HSE06 gives the cubic Cr1 Nb1(110) surface in Pm-3m, No. 221 (6.5 Å thick film) a magnetization M of 0.94 Bohr magnetons per atom.
LDA predicts that the rhombohedral K1 Te2 Y1(10-10) surface in R-3m, No. 166 (12.8 Å thick film) has an E_vac − EF of 4.28 eV.
r²SCAN gives monoclinic Cs1 Ga1 O2 in C2/m, No. 12 an elastic Debye temperature θD of 360.8 K.
HISS predicts that a (100) surface slab of Ca2 Mg1 Pt2 (thickness ≈ 9 Å, Sr substituted for the outermost Ca) has a theoretical bandgap energy of 0.00 eV.
HSE06 gives an Er dopant on a Dy site in cubic Cd1 Dy1 Ni4 in F-43m, No. 216 (1 out of 4) (remark: not the ground state) a D(E) averaged from about 0.4 eV below to about 0.4 eV above EF of 0.460 states/eV per atom, a DOS spin polarization near EF of -33.24 %, a total spin magnetic moment of the cell of 23.12 μ_B and a largest on-site spin moment of 4.909 μ_B.
LDA predicts that a neutral Sb-on-Sc antisite (site 1 of 2) in a sheet of Sc2Bi2Sb2Te9 (30-atom cell, from the pure elements) (remark: doubtful: it includes the strain energy of another functional's geometry) has a formation energy E_f of 2.88 eV.
PBEsol predicts that a neutral Mg vacancy (2-fold site) in Mg7Au2In in I4/mmm (50-atom cell, from the pure elements) (remark: doubtful: a label or description may not fit the structure that was computed) has a formation energy E_f of 1.15 eV.
PBEsol predicts that an Ir dopant on a Cd site in wurtzite cadmium sulfide (1 out of 18) has a substitutional energy of 3.58 eV.
r2SCAN+D3(BJ) predicts that the rhombohedral Au4 La1 Mg2 Zn1(10-10) surface in R-3m, No. 166 (5.2 Å thick film) has a D(E) averaged from about 0.2 eV below to about 0.2 eV above EF of 0.489 states/eV per atom.
r²SCAN predicts that a S dopant on a Se site (site 1 of 4) in rhombohedral Al2 Se6 Zn3 in R3, No. 146 (1 out of 24) has a lattice constant a of 6.855 Å, a c-axis length of 19.27 Å, an average distance from the dopant site to its 4 nearest neighbors of 2.374 Å and a ΔV_atom/V_atom of -0.758 %.
LDA gives the neutral Mo vacancy in orthorhombic Mo1 Si1 V2 in Ama2, No. 40 (vs. pure elements, 32 atoms/cell) (remark: doubtful: it includes the strain energy of another functional's geometry) a formation energy E_f of 3.46 eV.
r2SCAN+SOC gives the (311) surface of purple plague (AuAl2) in Fm-3m (12.7 Å film) an E_vac − EF of 4.70 eV.
In the lab, GaP0.25As0.75 (alloy, F-43m) shows a band gap of 1.72 eV (film, photoluminescence). HSE06 gives tetragonal ordered GaP0.25As0.75 in P-4m2, No. 115 a theoretical widest band gap in the vicinity of the Fermi level of 1.688 eV and a theoretical energy gap between occupied and unoccupied states of 1.688 eV.
r2SCAN+rVV10 predicts that a Co dopant on a Pt site (site 2 of 2) in orthorhombic Pt3 Si1 in Pnma, No. 62 (1 out of 24) has a D(E) averaged from about 0.4 eV below to about 0.4 eV above EF of 0.320 states/eV per atom, a DOS spin polarization near EF of -6.63 %, a total spin magnetic moment of the cell of 1.702 μ_B and a largest on-site spin moment of 1.831 μ_B.
rVV10 predicts that trigonal Pt3 S4 Se4 Sn1 in P3m1, No. 156 has a D(E) averaged from about 0.4 eV below to about 0.4 eV above EF of 0.188 states/eV per atom.
r2SCAN+SOC predicts that the tetragonal Au5 La1 Y4(110) surface in P4/mmm, No. 123 (10.0 Å thick film) (remark: doubtful: it includes the strain energy of another functional's geometry) has an E_surf of 1.01 J/m².